[PBEsol] weissbergite (TlSbS2) in P-1: formation energy per atom = -0.33 eV per atom
[vdW-DF-cx] ordered GaSn0.5Ge0.5S3 in Fdd2: volume = 23.3 Å³/atom [measured: volume = 23.79 Å³/atom (298 K, diffraction)]
[AM05] B2 HfCo in Pm-3m: formation energy per atom = -0.38 eV per atom [measured: formation enthalpy = -85.7 kJ/mol (by direct synthesis calorimetry)]
[rev-vdW-DF2] AlB2-type MgB2: C33 = 265 GPa, C44 = 72.1 GPa, C66 = 184 GPa
[r²SCANh] fergusonite LaNbO4 in C2/c: theoretical VBM–CBM gap = 5.19 eV [measured: optical gap = 4.35 eV (from a fit that allows for excitons, at an unstated temperature, by diffuse reflectance, on a powder)]
[PBE] HoN in Fm-3m: formation energy per atom = -1.72 eV per atom [measured: formation enthalpy = -356 kJ/mol (rock salt)]
[RPBE] HgCr2Se4 in Fd-3m: net magnetization = 0.86 μB/atom [measured: saturation moment per atom = 0.806 μB (spinel)]
[r²SCAN0] DyVO4 in I41/amd, geometry optimized with r2SCAN (remark: 4f levels left out): theoretical smallest valence-to-conduction band separation at the same k-point = 5.54 eV [measured: band gap = 3.65 eV (powder, diffuse reflectance)]
[r²SCAN-L] HfAu3 in Pmmn: volume = 18.4 Å³/atom
[HSE06] orthorhombic CaGeO3 perovskite: theoretical smallest valence-to-conduction band separation at the same k-point = 3.98 eV
[revPBE] L12-ordered Mn3Ir: volume = 12.8 Å³/atom
[rev-vdW-DF2] ScCo2 in Fd-3m: unit-cell parameter a = 6.828 Å [measured: a = 6.89 Å (diffraction)]
[revTPSS] rocksalt CaTe in Fm-3m: incompressibility = 38 GPa [measured: bulk modulus = 41.8 GPa (high-pressure X-ray diffraction)]
[PBE0] LiAlO2 in P41212: Debye temperature (Θ_D) = 700 K [measured: LiAlO2 (phase not stated): Debye temperature = 676 K (calorimetric, low-temperature heat capacity)]
[PBE+D3] LiH in Fm-3m: incompressibility = 41 GPa [measured: bulk modulus = 32.35 GPa (single crystal, 298 K, 7Li isotope, adiabatic)]
[QSGW with the vertex] zinc-blende AlAs in F-43m, on the r2SCAN structure: theoretical smallest valence-to-conduction band separation at the same k-point = 3.19 eV [measured: smallest direct gap = 3.02 eV (300 K)]
[LDA] Cs2CuCl4 in Pnma: unit-cell parameter a = 9.414 Å, unit cell dimension b = 7.258 Å, c = 11.852 Å [measured: a = 9.769, b = 7.607, c = 12.381 Å (diffraction, on the paper's own axes)]
[vdW-DF3-opt2] Eu2O2(SO4) in C2/c: m_spin(Eu) = 6.03 μ_B, m_spin(O) = 0.25 μ_B
[G₀W₀@r²SCAN] Cs2HgSe2 in Pbam, geometry optimized at the r²SCAN+rVV10 level: theoretical VBM–CBM gap = 3.78 eV [measured: optical gap = 2.9 eV (powder, diffuse reflectance onset)]
[PBE+D3] Ba2Cu3O4Cl2 in I4/mmm: unit-cell parameter a = 5.531 Å, c = 13.795 Å [measured: a = 5.517, c = 13.808 Å (diffraction)]
[r²SCAN+D3] Bi2Ga4O9 in Pbam: C33 = 226 GPa, C44 = 69.4 GPa, C66 = 78.7 GPa
[r²SCAN-L] NaSb in P21/c: formation energy per atom = -0.44 eV per atom [measured: formation enthalpy = -62.75 kJ/mol (298.15 K, National Bureau of Standards selected value)]
[G₀W₀@r²SCAN, plus r²SCAN's shift by spin-orbit coupling] Ba4Ge3S9Cl2 in P63, on the r2SCAN+rVV10 structure: theoretical smallest valence-to-conduction band separation at the same k-point = 4.51 eV [measured: band gap = 2.91 eV (hexagonal)]
[PBEsol] manganocolumbite (MnNb2O6) (remark: of the electrons alone, at long wavelengths): real part of the refractive index = 2.86, birefringence = 0.180
[SCAN] MnGeAs2 in I-42d: volume = 23.2 Å³/atom
[rVV10] K3Cu3Th2S7 in Cmcm: volume = 23.8 Å³/atom [measured: K3Cu3Th2S7 (Pbcn): volume = 23.32 Å³/atom (273 K, diffraction)]
[HSEsol] BaHo2ZnO5 in Pnma: static relative permittivity = 18.1 [measured: static permittivity = 17.2 (ceramic, at 9.8 GHz)]
[r²SCAN] chalcopyrite CdSnAs2 in I-42d: incompressibility = 55 GPa
[RPBE] Ca2InNbO6 in P21/c: static relative permittivity = 39.1 [measured: Ca(In0.5Nb0.5)O3 (alloy, perovskite): static permittivity = 30 (ceramic, microwave frequency)]
[MACE-MPA-0 (a learned potential that was trained on PBE), at its own relaxed structure and not DFT's] fluorite CdF2 in Fm-3m: volume = 13.8 Å³/atom [measured: volume = 13.03 Å³/atom (diffraction)]
[PET-OMAD, Reuss's bound at 300 K, on a structure that the potential relaxed and DFT didn't] diaspore (AlO(OH)) in Pnma: incompressibility = 151 GPa [measured: bulk modulus = 145.3 GPa (ultrasonics by Haussühl)]
[r²SCAN+rVV10] Be2SiO4 in R-3: formation energy per atom = -3.06 eV per atom [measured: formation enthalpy = -2145 kJ/mol (trigonal)]